DFT results

Calculations on Sc$_2$CO [R-3m] with r2SCAN meta-GGA yield an atomic volume of 13.5 Å³/atom.
Calculations on Co$_3$Si [P6$_3$/mmc] (uniaxial strain ∥ [0001]: -1.2%) with HSE06 hybrid DFT yield an atomic volume of 9.9 Å³/atom.
Calculations on Ta$_2$WTi$_3$ [Amm2] with r2SCAN meta-GGA yield an atomic volume of 17.2 Å³/atom.
Calculations on YSc$_2$AlN$_4$ [R-3m] (at a pressure of 9 GPa) with DFT-LDA yield an atomic volume of 10.5 Å³/atom.
Calculations on SrCo$_2$Ge$_2$ [Fmmm] with AM05 yield an atomic volume of 16.9 Å³/atom.
With DFT (PBEsol), we obtain for half-Heusler TiPtGe [F-43m] ((110)-plane biaxial strain: -1.5%) an atomic volume of 17.0 Å³/atom.
Calculations on MgY$_2$ScN [P4/mmm] with r2SCAN meta-GGA yield an atomic volume of 21.6 Å³/atom.
With WC, we obtain for Li$_2$CdI$_4$ [C2/m] an atomic volume of 32.8 Å³/atom.
Calculations on La$_2$AgCu [P4/mmm] with r2SCAN+SOC yield an atomic volume of 25.9 Å³/atom.
With PET-OMAD-S (machine-learned potential), we obtain for CsRbAgSb [Ama2] an atomic volume of 38.4 Å³/atom.
Calculations on ScNaF4 [P4/mmm] with DFT (PBEsol) yield an atomic volume of 11.5 Å³/atom. Experiment gives ScNaF4 (P31) a volume of 12.50 Å³/atom (293 K, diffraction).
With DFT (PBEsol), we obtain for nickel metasilicate [R-3] (uniaxial strain ∥ [0001]: -2.25%) an atomic volume of 8.6 Å³/atom.
With PET-OMAD-S (machine-learned potential), we obtain for Sr$_2$AgAu$_3$Al$_6$ [P-6m2] an atomic volume of 19.5 Å³/atom.
Calculations on titanium orthosilicate [Pnc2] with HSE06 hybrid DFT yield an atomic volume of 8.8 Å³/atom.
With DFT (PBEsol), we obtain for NiAu$_2$Zn [P4/mmm] an atomic volume of 14.4 Å³/atom.
Calculations on 3R-molybdenum(IV) selenide (uniaxial strain ∥ [11-20]: -2%) with HSE06+D3 yield an atomic volume of 19.9 Å³/atom.
Calculations on GeNH6F [R3m] with PBEsol+D3 yield an atomic volume of 9.7 Å³/atom.
With r2SCAN meta-GGA, we obtain for Ir5Ni [P4/mmm] (-2% biaxial strain in the (110) plane) an atomic volume of 13.3 Å³/atom.
With r2SCAN+SOC, we obtain for TiTaAlC [P6$_3$mc] an atomic volume of 14.0 Å³/atom.
With DFT-LDA, we obtain for aluminium niobate [Pnc2] (uniaxial strain ∥ [100]: +1.6%) an atomic volume of 9.9 Å³/atom.
Calculations on PdPt$_3$Se$_4$ [C2/m] with SOGGA yield an atomic volume of 18.2 Å³/atom.
Calculations on ordered Sn$_{0.5}$Ge$_{0.5}$ [P6$_3$mc] with PET-MAD-S 1.6 (machine-learned potential) yield an atomic volume of 29.1 Å³/atom.
With PET-MAD-S 1.6 (machine-learned potential), we obtain for β-HfMo2O8 [C2/c] (-1% biaxial strain in the (001) plane) an atomic volume of 12.7 Å³/atom.
With r2SCAN meta-GGA, we obtain for Mg$_2$Y$_2$CuAu$_3$ [I4mm] an atomic volume of 19.9 Å³/atom.